Calculated properties

AM05 predicts that a Fe1 S4 Ti2(001) slab (No. 12) (10.1 Å thick) (remark: doubtful) has an electron work function of 4.86 eV.
LDA gives a two-dimensional (2D) nanosheet of 2H-tantalum(IV) sulfide (2L) an electron work function of 6.24 eV. In experiments on TaS2 (P63/mmc), the work function is 5.6 eV.
PBEsol predicts that the (110) surface of TiWCr2C2 (P4mm) (6.4 Å film) (remark: doubtful) has an electron work function of 4.50 eV.
LDA predicts that the (11-20) facet of Nb2C (niobium subcarbide) (No. 164) (6.3 Å thick) has an electron work function of 3.21 eV.